At the HSE06 level, TiN (P6̄2m) (remark: without LO-TO splitting) shows a highest optical phonon frequency at Γ of 764 cm⁻¹.

At the SOGGA level, Ni₄MgSb (C2/m) shows a cell volume per atom of 13 Å3/atom.

At the r2SCAN level, AlIn3N2PAs (P1) shows a cell volume per atom of 19 Å3/atom.

In the lab, MgZn3Te4 (alloy, F-43m) shows a band gap of 2.4 eV (UV-vis-NIR transmittance). According to r2SCAN, MgZn₃Te₄ (Pm) has a calculated band-gap energy of 1.8 eV.

At the HSE06 level, CaNb₂Ir₂ (I4/mmm) shows a compression modulus of 163 GPa.

At the r²SCAN+rVV10+SOC level, Hf3Si4C7 (R3m) shows a cell volume per atom of 13 Å3/atom.

According to r2SCAN, BaRuCdH₆ (Cm) has a calculated band-gap energy of 1.2 eV.

According to PBEsol, Si₄C₃Ge (P4̄3m) (+3% biaxial strain in the (001) plane) (remark: doubtful: the k-mesh, or the interpolation on it, may be too coarse) has a mean density of states in a window of roughly ±0.2 eV centred on EF of 0.136 states/eV per atom.

At the HSE06 level, CuCo₅ (P6̄2m) shows a calculated band-gap energy of 0.0 eV.

According to SCAN, MoSiC₂ (P6₃mc) has a cell volume per atom of 12 Å3/atom.

According to r2SCAN, InAl2NAs2 (Imm2) (-1.5% biaxial strain in the (100) plane) (remark: without LO-TO splitting) has a highest optical phonon frequency at Γ of 746 cm⁻¹.

At the r2SCAN level, Ge₄S₇O (P1) shows a static relative permittivity of 9.